## In2GaBTe6 [P-6m2]
DFT (PBEsol) results
density of states within about 0.2 eV of the Fermi level: 0.406 states/eV per atom

## Ga6AlAs6Sb [Cm], at 1 GPa
GFN1-xTB (tight binding) results
volume: 23.9 Å³/atom

## orthorhombic ordered W0.25Mo0.75S2 [Imm2]
GFN1-xTB (tight binding) results
remark: doubtful: it relaxed to a cell whose proportions differ from the given one's by over 8%
bulk modulus: 56 GPa

## hexagonal KI [P63/mmc]
PBE+D3(BJ) results
lowest optical phonon at the zone centre (negative if imaginary): 51.84 cm⁻¹

## hexagonal K6MnTe4 [P63mc], FM
DFT (PBEsol) results
net moment: 0.45 μB/atom

## monoclinic Fe2CoCu [P2/m]
DFT (PBEsol) results
density of states within about 0.2 eV of the Fermi level: 0.875 states/eV per atom
mean Fermi velocity: 2.920 10⁵ m/s
spin polarisation near the Fermi level: -53.18 %
largest spin moment on one atom: 2.505 μB

## hexagonal SnO2 [P6222]
r2SCAN meta-GGA results
lowest optical phonon at the zone centre (negative if imaginary): -90.81 cm⁻¹
mean electronic relative permittivity: 2.767
lab value: SnO2 (rutile, P42/mnm): electronic permittivity = 3.9

## monoclinic In3Al3Sb3PAs2 [Cm], at 1.5 GPa
DFT (PBEsol) results
longest distance from Al to its first shell of neighbours: 2.664 Å
change in volume: -2.562 %

## PtAg2 [Fm-3m]
LAK results
volume: 22.0 Å³/atom

## Ca2MgPbGe2 [P-4m2], -2.4% biaxial strain in the (110) plane
DFT (PBE) results
volume: 27.9 Å³/atom

## rhombohedral Co2Mn3FeO8 [R-3m]
r2SCAN meta-GGA results
net moment: 0.78 μB/atom

## orthorhombic FeSe [Cmme], (001) biaxial strain, ε = +0.75%
rVV10 results
lattice constant a: 5.256 Å
lattice constant b: 5.330 Å
lattice constant c: 5.585 Å
density: 5.722 g/cm³
mean distance to the nearest neighbour: 2.382 Å
shortest distance from Fe to its first shell of neighbours: 2.382 Å
lab value: FeSe (Cmme): a = 5.309, b = 5.331, c = 5.487 Å (50 K, neutron powder diffraction, on the paper's own axes); unstrained FeSe (P4/nmm): density = 6.7 g/cm³ (300 K)

## tetragonal EuAl4 [I4/mmm]
r2SCAN meta-GGA results
net moment: 1.41 μB/atom
lab value: saturation moment per atom = 1.36 μB (tetragonal BaAl4-type, single crystal, in a saturating field, 2 K, magnetisation versus field)

## B20 MnSi, under uniaxial strain of +0.8% in the [111] direction
DFT (PBEsol) results
density of states within about 0.2 eV of the Fermi level: 0.673 states/eV per atom
spin polarisation near the Fermi level: -39.71 %
largest spin moment on one atom: 0.990 μB
energy relative to the unstrained cell: 0.774 meV/atom
uniaxial stress, positive in tension: 2.974 GPa
lab value: unstrained MnSi (cubic B20, P213): ordered moment = 0.4 μB (for Mn, helimagnetic ordered state)

## orthorhombic Ge3C2 [Imm2], lattice parameters set to Si3C2 values
r²SCAN+rVV10 results
density of states within about 0.2 eV of the Fermi level: 0.118 states/eV per atom

## BaSnO3 [Imma], started as Imma
DFT (PBEsol) results
volume: 14.0 Å³/atom
lab value: BaSnO3 (Pm-3m): volume = 13.87 Å³/atom (diffraction)

## GeNBr, sheet, on the lattice of TiNBr
HSE06 hybrid DFT results
electron affinity: 5.02 eV

## In6AlP7 [I-4m2], +1.5% biaxial strain in the (001) plane
DFT-LDA results
mean electron mass: 0.07 m_e

## MoTe2, ultrathin sheet, +0.5% equibiaxial in-plane strain
HSE06 hybrid DFT results
theoretical smallest direct gap: 1.692 eV

## orthorhombic WNbMo2 [Imm2]
DFT (PBEsol) results
theoretical band gap: 0.00 eV

## Cu2HgBr4 [I-42m]
DFT (PBEsol) results
shear modulus (Hill average): 6.57 GPa
Young's modulus (Hill average): 17.63 GPa
elastic constant C11: 27.22 GPa
elastic constant C12: 20.35 GPa
elastic constant C13: 14.40 GPa
elastic constant C33: 20.30 GPa

## γ′-Co3Al
DFT (PBEsol) results
theoretical band gap: 0.00 eV

## Al4TeSeS2 [P3m1], +1.5% biaxial strain in the (0001) plane, other dimensions held
PBE+D3(BJ) results
energy relative to the unstrained cell: 3.839 meV/atom
mean in-plane stress, positive in tension: 1.696 GPa

## tetragonal HgZn2SeTe2 [I-4m2]
HSE06@PBE results
theoretical band gap: 0.83 eV

## trigonal Ge2SbGaTe5 [P3m1], (0001) biaxial strain, ε = -4.5%
rev-vdW-DF2 results
remark: doubtful
density of states within about 0.2 eV of the Fermi level: 0.391 states/eV per atom

## hexagonal ZrRh3B2 [P6/mmm]
SevenNet-l3i5 (machine-learned potential) results
shear modulus (Hill average): 66.69 GPa
Young's modulus (Hill average): 182.5 GPa
elastic constant C11: 320.2 GPa
elastic constant C12: 171.6 GPa
elastic constant C13: 208.7 GPa
elastic constant C33: 262.6 GPa

## tetragonal Na2Ba2H3F3 [P-4m2], at 3 GPa
DFT (PBEsol) results
change in volume: -5.886 %

## orthorhombic NbAl [Cmmm]
MS2 results
density of states within about 0.2 eV of the Fermi level: 0.433 states/eV per atom
mean Fermi velocity: 5.648 10⁵ m/s

## tetragonal Sr2FeVO6 [P4/mmm], at 4 GPa
DFT (PBEsol) results
volume: 10.8 Å³/atom

## paraelectric LiNbO3 [R-3c]
HSE06@PBE results
theoretical band gap: 4.62 eV
lab value: LiNbO3 (R3c): band gap = 3.97 eV (optical absorption edge)

## rhombohedral InBSb2 [R3m]
r²SCAN+D3(BJ) results
density of states within about 0.2 eV of the Fermi level: 0.146 states/eV per atom

## MgSnO3 [Pm-3m]
HSE06@PBE results
theoretical band gap: 2.35 eV
lab value: MgSnO3 (phase not stated): optical gap = 3.38 eV (film, direct allowed, spray-deposited from 1:1 Mg:Sn solution, annealed at 500 C, Tauc plot)